First-principles data

ordered Al0.25In0.75P [P-43m]; GW (G₀W₀@PBEsol); calculated VBM–CBM gap 1.81 eV; vs observed: Al0.25In0.75P (alloy, P63mc): band gap 2.05 eV (nanostructure, 300 K, cathodoluminescence)
hafnium molybdenum nitride (HfMoN2) [P-6m2]; SCAN; calculated VBM–CBM gap 0.00 eV